First-principles data

HgCd3SSe3 (space group Pm) by DFT-PBEsol -> volume per atom 27.4 Å³/atom
GeSi6C (space group P3m1), biaxially strained by +1.5% in the (0001) plane, cell otherwise fixed by DFT-r2SCAN (remark: without LO-TO splitting) -> highest optical phonon frequency at Γ 635 cm⁻¹
LaSc2Ni (space group P4/mmm) by HISS+SOC -> density of states within about 0.2 eV of the Fermi energy 0.830 states/eV per atom, mean Fermi velocity ⟨vF⟩ 4.127 10⁵ m/s
AlMoTi2 (space group Fm-3m) by DFT-HSE06 -> calculated energy band gap 0.00 eV
Al3PdCo2 (space group P4/mmm) by r²SCAN+rVV10 -> density of states within about 0.2 eV of the Fermi energy 0.298 states/eV per atom
ZnCd3S3Te (space group P3m1) by DFT-PBEsol -> elastic stiffness coefficient c44 13.07 GPa, νH 0.368, polycrystalline longitudinal elastic wave velocity vl 3.886 km/s, vt (polycrystal) 1.778 km/s, ΘD (elastic) 202.9 K
rock-salt BaO (space group Fm-3m), -1.2% biaxial strain in the (001) plane by rigid-ion Morse (force field) -> elastic strain energy 2.962 meV atom⁻¹, average in-plane stress (tensile positive) -1.966 GPa
AlTa2C (space group R3m) by PET-OMat-S (machine-learned potential) -> K0 188 GPa; vs experiment: AlTa2C (MAX phase, P63/mmc): bulk modulus 251 GPa
Ga2CuAsS2 (space group I-4m2) by DFT-HSE06 -> unit cell dimension a 3.857 Å, cell parameter along the c axis 16.36 Å, calculated density 4.668 g/cc, mean nearest-neighbour (NN) spacing 2.349 Å
1T-HfSe2 (space group P-3m1), +0.8% uniaxial strain along [1-100] by r²SCAN+D3(BJ) -> elastic strain energy 0.593 meV atom⁻¹, uniaxial normal stress (compression negative) 0.943 GPa
GeSO (space group Cm) by BEEF-vdW -> formation energy per atom -0.78 eV per atom
Fe4Al3 (space group I4/mmm), +4.5% uniaxial strain along [001] by v2-sregTM -> density of states within about 0.2 eV of the Fermi energy 0.540 states/eV per atom, near-EF spin polarization -15.19 %, largest local magnetic moment (spin contribution) 2.389 Bohr magnetons
Ru4WTa (space group Cmmm) by DFT (LDA) -> density of states within about 0.2 eV of the Fermi energy 1.138 states/eV per atom
ZnYLaCa (space group I4/mmm) by BEEF-vdW -> density of states within about 0.2 eV of the Fermi energy 1.287 states/eV per atom
GeHfO3 (space group R3m) by PBEsol on HSE06 bands + SOC -> directionally averaged electron mobility at room temperature 51.44 cm2/V·s, μe in the basal plane at room temperature 52.27 cm2/V·s, electron mobility μe in the c direction at room temperature 49.78 cm2/V·s
CoPtO2 delafossite, strained +4.5% in shear between [1-100] and [11-20] by rev-vdW-DF2 -> density of states within about 0.2 eV of the Fermi energy 0.202 states/eV per atom, mean Fermi velocity ⟨vF⟩ 5.519 10⁵ m/s, elastic strain energy 6.785 meV atom⁻¹, τ 4.725 GPa
α-cristobalite GeO2 (space group P41212), -0.5% biaxial strain in the (100) plane by DFT-PBEsol (remark: without LO-TO splitting) -> highest optical phonon frequency at Γ 909 cm⁻¹; vs experiment: unstrained GeO2 (rutile, P42/mnm): highest zone-centre phonon 870 cm⁻¹ (B2g Raman)
Pd3Ni3Ge2Si (space group P-62m) by DFT-r2SCAN -> unit cell dimension a 6.211 Å, cell parameter along the c axis 3.515 Å, calculated density 9.455 g/cc, mean nearest-neighbour (NN) spacing 2.381 Å
Pb4SSe2Te (space group R3m), biaxially strained by +3% in the (11-20) plane, cell otherwise fixed by GFN1-xTB (tight binding) (remark: without LO-TO splitting) -> highest optical phonon frequency at Γ 257 cm⁻¹
V2Al (space group Cmcm) by DFT-PBEsol -> lowest zone-center optical phonon frequency (negative if imaginary) 159.8 cm⁻¹
Ga3LaMg4 (space group P4/mmm) by PET-MAD-S 1.6 (machine-learned potential) -> formation energy per atom -0.39 eV per atom
MnPt8 (space group I4/mmm), +6.75% shear strain between [100] and [001] by HISS -> magnetic moment per atom 0.87 μB per atom
Ga2MnSe4 (space group I-4) by vdW-DF2 -> volume per atom 27.6 Å³/atom; vs experiment: volume 24.76 Å³/atom (diffraction)
Hg2Zn3S2Te3 (space group R3m), +0.5% biaxial strain in the (10-10) plane by PET-OMat-S (machine-learned potential) (remark: without LO-TO splitting) -> highest optical phonon frequency at Γ 296 cm⁻¹